DFT results

At the r2SCAN level, the tin silicide SnSi$_{3}$ (No. 156) shows a V/N of 23 Å3/atom. According to PBE, C$_{i}^{0}$ in intermetallic NbMoRu$_{6}$ (No. 123) (biaxially strained by +2% in the (001) plane, cell of 32 atoms) has a largest atomic shift in the host crystal of 0.111 Å. According to PBEsol, the (001) facet of intermetallic Ni$_{3}$Sn$_{4}$ (No. 12) (15.0 Å thick film) has a work function Φ of 4.4 eV. Measurements on SnSe (orthorhombic (GeS-type, Pnma)) find an electron affinity of 4.03 eV ((100) face, photoemission plus optical absorption). According to r2SCAN, a sheet of α-SnSe (Pnma) (3 layers) has a conduction band minimum below the vacuum level of 3.5 eV. According to r2SCAN, a (110) surface slab of intermetallic ScRu (approx. thickness 9 Å, Al instead of the outermost Sc) has a work function Φ of 4.6 eV. At the r2SCAN level, the (110) surface of NiSi2 (Fm-3m) (15.2 Å film) shows a calculated electronic band gap of 0.0 eV. At the PBE level, a neutral H interstitial in HfZrCN (P4/mmm) (32-atom cell) shows a density of states N(E) averaged over approximately E$_{F}$ ± 0.4 eV of 0.244 states/eV per atom. At the PBE level, the (001) facet of iron cobalt selenide FeCo$_{2}$Se$_{4}$ (No. 12) (10.7 Å thick film) shows an average nearest-neighbor distance ⟨d$_{NN}$⟩ of 2.270 Å, an extent of the slab's atomic coordinates along the surface normal of 9.723 Å and a shortest interatomic contact of 2.203 Å. According to PBEsol, CdZnTe2 (P3m1) has a formation enthalpy of -0.4 eV per atom. At the AM05 level, the (010) facet of intermetallic NiCuAl (No. 44) (8.3 Å thick film) shows a work function Φ of 4.1 eV. At the LDA level, the (11$\bar{2}$0) facet of magnesium cadmium selenide MgCdSe$_{2}$ (No. 156) (4.3 Å thick film) shows a conduction band minimum below the vacuum level of 3.8 eV. According to SevenNet-0 (machine-learned potential), Vac$_{O}^{0}$ (site 8 of 8) in aluminum tantalum niobium oxide Al$_{2}$TaNbO$_{8}$ (No. 8) (relative to the pure elements, supercell of 36 atoms) has a defect formation enthalpy ΔH$_{f}$ of 6.0 eV.